formula	symmetry	case	method	computed min. direct gap [eV]	expt.
Bi2As2SeS3Te2	-	nanosheet, on the lattice of Bi2Sb2SeS3Te2	PBEsol	0.919	-
Ge6SeTe5	Cm, no. 8	+2% biaxial strain in the (001) plane, other dimensions held	WC	0.707	-
GeSnO2	Cmc21	-	LDA	2.048	-
ditantalum pentoxide	Pmm2, no. 25	+1% uniaxial strain along [001]	HSE06@PBE	4.495	unstrained Ta2O5 (Amm2): band gap = 4.0 eV (powder, diffuse reflectance)